Calculated properties

We ran PBEsol on rhombohedral GeTe and found that its G_iso is 33.1 GPa, its isotropic Young's modulus is 79.1 GPa, its aggregate Poisson's ratio is 0.195, its C11 is 106 GPa, its C12 is 17.7 GPa and its C13 is 25.4 GPa. As measured, GeTe (R3m) has a shear modulus of 20 GPa (resonant ultrasound spectroscopy at room temperature), a Young's modulus of 50.9 GPa (resonant ultrasound spectroscopy at room temperature) and a Poisson's ratio of 0.25 (rhombohedral, ceramic, 300 K, derived from ultrasonic sound velocities).

We ran MS2 on Na (Im-3m) and found that its G_iso is 2.86 GPa, its isotropic Young's modulus is 7.66 GPa, its C11 is 8.9 GPa, its C12 is 7.4 GPa and its C13 is 7.4 GPa. In experiments on it, the shear modulus is 2.53 GPa, the Young's modulus is 6.8 GPa (bcc), the C11 is 7.39 GPa (bcc, single crystal) and the C12 is 6.25 GPa (single crystal, 298 K).

We ran revPBE+D3 on Rb (Im-3m) and found that its G_iso is 1.06 GPa, its isotropic Young's modulus is 2.82 GPa, its aggregate Poisson's ratio is 0.336, its C11 is 3.3 GPa, its C12 is 2.6 GPa and its C13 is 2.6 GPa. In the lab, it shows a shear modulus of 0.91 GPa (bcc, 298 K), a Young's modulus of 2.35 GPa (bcc, 300 K, annealed), a Poisson's ratio of 0.352 (Voigt-Reuss-Hill average of measured elastic constants), a C11 of 2.96 GPa (cubic, single crystal, 170 K) and a C12 of 2.5 GPa (cubic, single crystal, 170 K).

When Au1 La1 Sb2 (P4/nmm) is calculated with HSE06+D3, the G_iso is 45.7 GPa, the isotropic Young's modulus is 116 GPa, the aggregate Poisson's ratio is 0.272, the C11 is 151 GPa, the C12 is 66.0 GPa and the C13 is 57.4 GPa.

When LiH (Fm-3m) is calculated with LAK, the G_iso is 43.0 GPa, the isotropic Young's modulus is 91.3 GPa, the aggregate Poisson's ratio is 0.0607, the C11 is 77.0 GPa, the C12 is 13.5 GPa and the C13 is 13.5 GPa. As measured, it has a shear modulus of 36 GPa (isotropic average of measured elastic constants), a Young's modulus of 78.1 GPa (polycrystal, 298 K, 6Li isotope, ultrasound), a Poisson's ratio of 0.086 (polycrystal, 298 K, 6Li isotope, ultrasound), a C11 of 67.2 GPa (298 K, adiabatic, 7Li isotope) and a C12 of 15.4 GPa (single crystal, 298 K, 7Li isotope, adiabatic).

When body-centered cubic Li is calculated with rev-vdW-DF2, the G_iso is 4.39 GPa, the isotropic Young's modulus is 11.9 GPa, the aggregate Poisson's ratio is 0.356, the C11 is 14.7 GPa, the C12 is 13.2 GPa and the C13 is 13.2 GPa. Experiment gives it a shear modulus of 4.24 GPa (bcc, 298 K), a Young's modulus of 11.7 GPa (bcc), a Poisson's ratio of 0.36 (bcc), a C11 of 13.5 GPa (bcc, 298 K) and a C12 of 11.3 GPa (bcc, single crystal, 298 K, adiabatic).

We ran MS2 on spinel Sn₃N₄ and found that its G_iso is 99.8 GPa, its isotropic Young's modulus is 253 GPa, its aggregate Poisson's ratio is 0.268, its C11 is 270 GPa, its C12 is 137 GPa and its C13 is 137 GPa. In experiments on it, the shear modulus is 64 GPa (γ, spinel, nanoindentation).

When Cu2 Mg1 (Fd3̄m) is calculated with PBE+D3, the G_iso is 45.5 GPa, the isotropic Young's modulus is 120 GPa, the aggregate Poisson's ratio is 0.315, the C11 is 154 GPa, the C12 is 84.4 GPa and the C13 is 84.4 GPa. As measured, it has a shear modulus of 36 GPa (Voigt average from measured stiffnesses), a C11 of 125 GPa and a C12 of 71.7 GPa.